Simulation summary

Calculations on RuCo (space group R-3m) with DFT-PBEsol (remark: not the ground state) yield a calculated bandgap of 0.00 eV. Calculations on a sheet of BiSbTe3 (space group R3m) (1 layer) with r2SCAN+D3(BJ) yield a calculated bandgap of 1.09 eV. With DFT-PBE, we obtain for a neutral v_As center (next to 3 Ga and 1 In) in ordered In₀.₂₅Ga₀.₅Al₀.₂₅As (space group #6) (32 atoms per supercell, pure elements as reference) (remark: doubtful) an E_form of 2.36 eV. Calculations on an ultrathin sheet of alpha-tin monoselenide (space group #62) (thickness of 3 layers) with rVV10 yield a calculated smallest direct gap of 0.901 eV. As measured, bulk SnSe (orthorhombic layered Pmcn, Pnma) has a smallest direct gap of 1.05 eV (300 K, polarised white-light reflection/transmission). With DFT-r2SCAN, we obtain for a neutral v_N center (site 3 of 4) in Ti₂NbN₃ (space group #2) (24 atoms per supercell, pure elements as reference) (remark: doubtful: it includes the strain energy of another functional's geometry) an E_form of 2.43 eV. With DFT-r2SCAN, we obtain for In₇SnSb₆As₂ (space group #8) (two solute atoms far from each other) (remark: doubtful: it includes the strain energy of another functional's geometry) an E_int of the pair (< 0 for attraction) of 0.460 eV. Calculations on CdSn₂Te₃ (space group #164) with WC yield a volume of 30.1 Å^3/atom. With PET-OMat-S (machine-learned potential), we obtain for Ga₂Al₄P₃Sb₃ (space group #6) a formation energy from the elements of -0.27 eV atom⁻¹. With DFT-PBE, we obtain for a (001) slab of ordered Ta₀.₆Nb₀.₄ (space group #12) (film thickness 10.3 Å) a vacuum work function of 3.69 eV. Calculations on a (0001) slab of dhcp aluminum (space group #194) (film thickness 11.8 Å) with SCAN yield a surface formation energy of 0.95 J m⁻². Measurements on Al (Fm-3m) find a mean surface energy of 0.98 J/m². Calculations on tetragonal perovskite PTO with WC yield a calculated bandgap of 1.71 eV. Calculations on a (010) slab of TaNb₂N₃ (space group #38) (film thickness 7.4 Å) with DFT-r2SCAN yield a D(E) averaged from about 0.2 eV below to about 0.2 eV above E_F of 0.491 states/eV per atom.